DFT results

According to MGGAC, Co5Ir (C2/m) has a density of states within about 0.2 eV of the Fermi level of 0.634 states/eV per atom, a spin polarisation near the Fermi level of -46.07 % and a largest spin moment on one atom of 1.966 μB.
According to mBEEF, half-Heusler TiPtGe has a volume of 17.2 Å³ per atom.
According to DFT (r2SCAN), Cu2ZnSiSe2Te2 (Fmm2, orthorhombic) (-1% strain applied along the [001] axis) has a lattice constant a of 8.127 Å, a lattice constant b of 8.243 Å, a lattice constant c of 11.34 Å, a density of 5.540 g/cm³, a mean distance to the nearest neighbour of 2.430 Å and a shortest distance from Cu to its first shell of neighbours of 2.412 Å.
At the DFT (r2SCAN) level, Mg2SiO4 (Fd-3m) shows a volume of 9.3 Å³ per atom. Experiment gives it a volume of 9.36 Å³/atom (diffraction).
According to DFT (LDA), Heusler HfPd2Sn (Fm-3m, cubic) (biaxially strained by -0.8% in the (001) plane) has a density of states within about 0.2 eV of the Fermi level of 0.398 states/eV per atom, a mean Fermi velocity of 5.223 10⁵ m/s, an energy relative to the unstrained cell of -0.317 meV/atom and a mean in-plane stress, positive in tension of 0.344 GPa.
At the DFT-PBEsol level, SrSnO3 (Cmcm) (-1.6% uniaxial strain along [100]) shows an energy relative to the unstrained cell of 3.145 meV/atom and a uniaxial stress, positive in tension of -4.822 GPa.
According to DFT (r2SCAN), Mg3Hf3Ir3In2Ga (Imm2, orthorhombic) has a calculated band gap of 0.99 eV.
According to PBEsol on HSE06 bands + SOC, AlBN2 (R3m, rhombohedral) (+0.8% strain applied along the [0001] axis) has an electron mobility at 300 K (mean over directions) of 261.4 cm²/(V s), an electron mobility at 300 K (along the stress) of 354.4 cm²/(V s), an electron mobility at 300 K (across the stress, on average) of 214.9 cm²/(V s), a hole mobility at 300 K (mean over directions) of 40.16 cm²/(V s) and a hole mobility at 300 K (across the stress, on average) of 54.68 cm²/(V s).